Simulation summary

Task: estimate the r2SCAN meta-GGA result for Co2Pt4Ga (space group C2/m).
Answer: calculated band gap 0.00 eV

Task: estimate the HSE06 hybrid DFT result for RbTl2SbF6 (space group Fm-3m).
Answer: calculated band gap 3.02 eV

Q: What does HSE06 hybrid DFT give for Li5BiI4 (space group P21/m)?
A: The calculated band gap is 1.02 eV.

Q: What does HSE06 hybrid DFT give for Be5BCN3 (space group P-6m2)?
A: The calculated band gap is 2.46 eV.

Task: estimate the r2SCAN+rVV10 result for KLi2Bi (space group P63/mmc).
Answer: calculated band gap 0.49 eV

Task: estimate the r2SCAN meta-GGA result for Cs3Cu2AuSb2 (space group C2/m).
Answer: calculated band gap 1.50 eV

Q: What does GW (G0W0 from r2SCAN) give for La2SeS2 (space group Pnma) (start: r²SCAN)?
A: The calculated band gap is 1.85 eV.

Task: estimate the HSE06 hybrid DFT result for CuZnPS4 (space group I-4).
Answer: calculated band gap 3.19 eV

Task: estimate the r2SCAN meta-GGA result for CuScS2 (space group P1).
Answer: calculated band gap 1.25 eV
When CuScS2 (P3m1) is measured, the band gap is 2.05 eV (powder, diffuse reflection spectroscopy).

Task: estimate the HSE06 hybrid DFT result for Rb2WO4 (space group C2/m).
Answer: calculated band gap 6.09 eV

Task: estimate the HSE06 hybrid DFT result for Sr2ScO3Cl (space group P4/nmm).
Answer: calculated band gap 5.48 eV

Task: estimate the HSE06 hybrid DFT result for Cu2PtCl6 (space group R-3).
Answer: calculated band gap 1.97 eV